Calculated properties

crystal, symmetry, method, Mn²⁺ photoluminescence (PL) energy [eV]
scheelite-type SrMoO₄, "I4₁/a, #88", "a hybrid's calculation of manganese's light (HSE06 ΔSCF on r²SCAN+U's structure, scaled to measurement)", 2.23